First-principles data

orthorhombic BaSnO3 (#62); r2SCAN; mean atomic volume: 18.3 A^3/atom; vs lab value: BaSnO3 (Pm-3m): volume 13.87 Å³/atom (diffraction)
LaNi2PO (Cmcm); PBEsol; lowest optical-branch frequency at the BZ center (negative for an imaginary mode): 79.25 cm^-1
rhombohedral AlB3As4 (#160), under an applied pressure of 10 GPa; HSE06 (remark: doubtful); computed bandgap: 0.27 eV
MoCo (P4/mmm), -1% biaxial strain in the (001) plane; HSE06; mean atomic volume: 12.3 A^3/atom
orthorhombic SnSi2C3 (#44); GAM; computed bandgap: 1.52 eV
tetragonal YRu2GeSi (#107), +3% (001) biaxial strain, out-of-plane dimension fixed; r2SCAN; average nearest-neighbour interatomic distance: 2.568 Å; shortest Si nearest-neighbour distance: 2.388 Å; largest Si–ligand distance in the first coordination shell: 2.636 Å
cubic TiNiCuAl (#216), under an applied pressure of 12 GPa; SCAN; average DOS within approximately ±0.2 eV of the Fermi level: 0.449 states/eV per atom; Fermi-surface average of v_F: 3.521 10⁵ m/s
MnHfF6 (Fm-3m); DD-r²SCANH; highest spin moment of any atom: 4.549 μ_B
super-Cmcm InSb; AM05; mean atomic volume: 27.0 A^3/atom; vs lab value: InSb (F-43m): volume 33.85 Å³/atom (diffraction)
trigonal CaInP (#156); PBEsol; C13: 26.81 GPa; C33: 62.46 GPa; C44: 27.17 GPa; isotropic Poisson ratio (VRH): 0.245; polycrystalline longitudinal elastic wave velocity v_l: 4.484 km s⁻¹; S-wave velocity of the polycrystalline material: 2.605 km s⁻¹
BaOsO3 (Pm-3m), at 8 GPa; r²SCAN+SOC; average DOS within approximately ±0.2 eV of the Fermi level: 0.613 states/eV per atom
hexagonal TaZrCGe (#187); MACE-MPA-0 (machine-learned potential); mean atomic volume: 15.2 A^3/atom
Pb2Ge3SeTe4 (Imm2); r2SCAN; CBM effective mass: 0.18 m_e
orthorhombic La2SSe2 (#71); PET-MAD-S 1.6+D3(BJ) (machine-learned potential); isotropic shear modulus μ (Hill approximation): 17.20 GPa; Young's modulus (Voigt–Reuss–Hill average): 45.17 GPa; isotropic Poisson ratio (VRH): 0.313; polycrystalline longitudinal elastic wave velocity v_l: 3.657 km s⁻¹; S-wave velocity of the polycrystalline material: 1.908 km s⁻¹; Debye temperature derived from elastic moduli: 198.4 K
tetragonal La4Pd3O8 (#139), +0.8% isotropic strain within the (001) plane; r2SCAN; lattice parameter a: 4.173 Å; lattice parameter c: 25.58 Å; density: 7.478 g cm⁻³; average nearest-neighbour interatomic distance: 2.235 Å; shortest O nearest-neighbour distance: 2.086 Å; largest O–ligand distance in the first coordination shell: 2.405 Å
orthorhombic V2TiWS8 (#25); r²SCAN+D3(BJ); lattice parameter a: 3.200 Å; b-axis length: 12.05 Å; lattice parameter c: 5.573 Å; density: 4.561 g cm⁻³; average nearest-neighbour interatomic distance: 2.369 Å
orthorhombic Ti3Ir2NiGa2Al (#38); PBEsol; bulk elastic modulus: 188 GPa
BiSb3S4Te2 (Pm); rVV10; mean atomic volume: 28.8 A^3/atom
MoRu2Ni2 (I4mm), +1.5% shear strain between [001] and [110]; PET-OMat-S (machine-learned potential); lowest optical-branch frequency at the BZ center (negative for an imaginary mode): 109.5 cm^-1
rhombohedral Bi2Se3 (#167); PBEsol; C33: 56.87 GPa; C44: 12.65 GPa; isotropic Poisson ratio (VRH): 0.409; polycrystalline longitudinal elastic wave velocity v_l: 2.947 km s⁻¹; S-wave velocity of the polycrystalline material: 1.158 km s⁻¹; Debye temperature derived from elastic moduli: 124.7 K; vs lab value: Bi2Se3 (R-3m): Debye temperature 182 K
PdSn (P63/mmc), on the lattice of AuSn; SCAN; average DOS within approximately ±0.2 eV of the Fermi level: 0.480 states/eV per atom; Fermi-surface average of v_F: 8.486 10⁵ m/s
tetragonal Ti4IrAg (#123); r2SCAN; heat of formation: -0.41 eV atom⁻¹
rhombohedral AgFe2IO6 (#146); HSE06; computed direct band gap: 3.337 eV; highest spin moment of any atom: 4.062 μ_B
monoclinic Pb5SnTe6 (#12); r2SCAN; mean atomic volume: 34.5 A^3/atom